Simulation summary

With HSE06, we obtain for Be₂Cd₃STe₄ (Cm) an a-axis length of 14.08 angstrom, a cell length b of 4.237 angstrom, a unit-cell parameter c of 10.47 angstrom, a density ρ of 5.418 g/cm³, a ⟨d_NN⟩ of 2.477 angstrom and an angle β between the conventional lattice vectors a and c of 118.2 degrees.
Calculations on Hg2ZnSeTe2 (P3m1) with PBEsol yield an E_form of -0.24 eV atom⁻¹.
Calculations on ordered In₀.₅Ga₀.₅Bi (I-42d) with PET-OMAD-S (machine-learned potential) yield a bulk modulus B of 37 GPa.
With HSE06, we obtain for Sc2GaAlN4 (P4mm) a calculated smallest valence-to-conduction band gap at the same k-point of 1.386 eV.
With r2SCAN, we obtain for Sn₄CoPd₂ (C2/m) ((001)-plane biaxial strain: +3%) a calculated bandgap of 0.00 eV.
Calculations on L12 Fe₃Ge with r2SCAN+SOC yield an average DOS within approximately ±0.2 eV of the Fermi level of 0.384 states/eV per atom, a largest local magnetic moment (spin contribution) of 2.712 Bohr magnetons and a largest orbital moment magnitude on any atom of 0.054 Bohr magnetons. In the lab, Fe3Ge (Pm-3m) shows an ordered moment of 2.2 μB (for Fe, magnetization and Mossbauer spectroscopy).
Calculations on A-Ce₂O₃ ((11-20)-plane biaxial strain: -3%) with SevenNet-l3i5 (machine-learned potential) yield a volume of 15.0 Å^3/atom. When unstrained Ce2O3 (P321) is measured, the volume is 15.80 Å³/atom (diffraction).
With r2SCAN+rVV10, we obtain for VOCl₂ (C2/m) a mean distance d_avg of the 2 nearest atoms from the V site of 1.790 angstrom.
With HSE06, we obtain for a 2D sheet of MgSnSSe (biaxial strain ε_∥ = +0.75%) (remark: doubtful) a valence band maximum below the vacuum level of 6.19 eV.
Calculations on W₂CrTa₃C₃ (P3m1) (in the Ta₃NbW₂C₃ lattice) with r2SCAN yield an average DOS within approximately ±0.2 eV of the Fermi level of 0.400 states/eV per atom, a Hill-averaged shear modulus G_H of 127.4 GPa, a Young's modulus (Voigt–Reuss–Hill average) of 319.9 GPa, a C11 of 428.3 GPa, a C12 of 124.5 GPa and a C13 of 117.9 GPa.
Calculations on Cu₂ScLuO₂Se₂ (P4mm) with PBEsol (remark: doubtful) yield a directional harmonic mean hole mass ⟨1/m_h*⟩⁻¹ of 0.475 m_0.
With r2SCAN+rVV10, we obtain for alpha-GeS (under +1.8% shear between [100] and [010]) a calculated bandgap of 1.26 eV. When unstrained GeS (Pnma) is measured, the band gap is 1.6 eV.
Calculations on In₃Ga₄P₅As₂ (R3m) ((0001)-plane biaxial strain: +3%) with HSE06 yield a calculated smallest valence-to-conduction band gap at the same k-point of 0.857 eV.
With r2SCAN+D3(BJ), we obtain for C₂N₂O₃ (Pnma) an E_form of 0.50 eV atom⁻¹.
With PBEsol, we obtain for FeMn₅C₂ (Pmn2₁) (external pressure of 2 GPa) an average DOS within approximately ±0.4 eV of the Fermi level of 1.139 states/eV per atom.
Calculations on GaB5N3Sb3 (Cm) with r2SCAN yield an avg. 1NN shell distance (Sb site) of 2.470 angstrom.
With r2SCAN, we obtain for Ca₂GeS₄ (P2₁/m) (ε_[001] = +1.2%, uniaxial) a volume of 23.2 Å^3/atom.
Calculations on W (I4/mmm) with r2SCAN (remark: doubtful: the cell is unstable against strain in DFT) yield a C11 of 586.7 GPa, a C12 of 126.4 GPa, a C13 of 216.8 GPa, a C33 of 430.7 GPa and a C44 of 32.41 GPa.
With HSE06, we obtain for TaPb₂ScO₆ (P4/mbm) a calculated bandgap of 2.86 eV.
Calculations on Hg₄CdSTe₄ (Imm2) with PBEsol+D3(BJ) (remark: doubtful: it includes the strain energy of another functional's geometry) yield an E_form of -0.12 eV atom⁻¹.
Calculations on SeO₂ (P2₁2₁2₁) with rev-vdW-DF2 yield an effective mass of electrons of 0.85 m_0.
Calculations on Cd₂Mg₃S₂Te₃ (Cm) with PET-OMAD-S+D3(BJ) (machine-learned potential) yield a Hill-averaged shear modulus G_H of 13.63 GPa, a Young's modulus (Voigt–Reuss–Hill average) of 37.25 GPa, a polycrystalline Poisson's ratio ν (Hill average) of 0.366, an aggregate compressional wave velocity V_P of 3.827 km/s, a speed of sound (shear waves, polycrystal) of 1.758 km/s and an elastic Debye temperature θ_D of 194.1 K.
With r2SCAN+D3(BJ)-ATM+SOC, we obtain for Cu₆HfY₂ (P6/mmm) an average DOS within approximately ±0.2 eV of the Fermi level of 0.653 states/eV per atom.
Calculations on Cu₄Ni₃Co (R3m) with MACE-MPA-0 (machine-learned potential) yield a volume of 11.4 Å^3/atom.
Calculations on C14H10 (P21) (at 1 GPa) with non-SCC DFTB+LJ (tight binding) (remark: doubtful) yield a directional harmonic mean hole mass ⟨1/m_h*⟩⁻¹ of 6.964 m_0.
Calculations on IrAsF₆ (R-3) with PBEsol yield an elastic Debye temperature θ_D of 267.6 K.
With HSE06+D3(BJ), we obtain for CH3F2NOS (P-1) (at 2 GPa) a calculated smallest valence-to-conduction band gap at the same k-point of 6.937 eV.
With rev-vdW-DF2, we obtain for La₂Na₂SbCl₅ (I4/mmm) (external pressure of 1 GPa) a volume of 32.1 Å^3/atom.
With r2SCAN, we obtain for MoBaPO₆ (P312) an effective mass of electrons of 1.12 m_0.
With WC, we obtain for hexagonal USi₂ ((10-10)-plane biaxial strain: +2%) a calculated bandgap of 0.00 eV.
With PBEsol, we obtain for In2Sc3AlN6 (Pm) an effective mass of electrons of 0.49 m_0.
Calculations on V4GaS8 (F-43m) (-0.75% biaxial strain in the (001) plane) with PET-OMAD-S (machine-learned potential) yield a volume of 16.4 Å^3/atom. Measurements on unstrained V4GaS8 (F-43m) find a volume of 17.34 Å³/atom (diffraction).